| crystal | symmetry | case | method | theoretical band gap [eV] | experimental value |
|---|---|---|---|---|---|
| CuPt-ordered InGaP2 | - | - | r2SCAN meta-GGA | 1.09 | band gap = 1.85 eV (CuPt-ordered, 298 K, ordered alloy, smallest gap observed) |
| Ge2Sb2Se5 | P-3m1 | - | HSE06 hybrid DFT | 0.51 | - |
| LiBeAs | P4/nmm | - | G0W0 with spin-orbit coupling | 1.98 | - |
| SrAlGe | P-6m2 | - | r2SCAN meta-GGA | 0.00 | band gap = 0 eV (a metal, no gap) |
| HgSiN2 | Pna21 | - | r2SCAN meta-GGA | 0.84 | - |
| Ag2HgGeTeSe3 | Cm | - | r2SCANh | 0.41 | - |
| Si2S3 | Pnma | - | TASK | 1.22 | - |
| Zr3WN6 | Iba2 | - | r2SCAN+rVV10 | 1.69 | - |
| Ruddlesden–Popper Ba3Sn2O7 | - | - | r2SCAN meta-GGA | 2.62 | - |
| BaNiAl4 | Pmma | - | r2SCAN meta-GGA | 0.00 | - |
| olivine-type Mn2SiS4 | Pnma | - | HSE06 hybrid DFT | 2.53 | - |
| zincblende AlAs | F-43m | - | HSE06 hybrid DFT | 2.09 | band gap = 2.17 eV (298 K) |
| BeZnGe2As4 | I-42m | start: HSE06 | GW (G₀W₀@HSE06) | 0.78 | - |
| CaGe2O5 | P-1 | - | HSE06 hybrid DFT | 4.61 | - |
| La2(CN2)3 | C2/m | - | HSE06 hybrid DFT | 3.83 | - |
| Rb4ZrTe4 | P42/nmc | - | HSE06 hybrid DFT | 3.05 | - |